First-principles data

Formula	Space group	experiment	Method	Enthalpy of formation [eV per atom]
FePt	R-3m	FePt (P4/mmm): formation enthalpy = -45.9 kJ/mol, or -0.238 eV per atom (give or take 0.02)	rMS-RPBEl	-0.2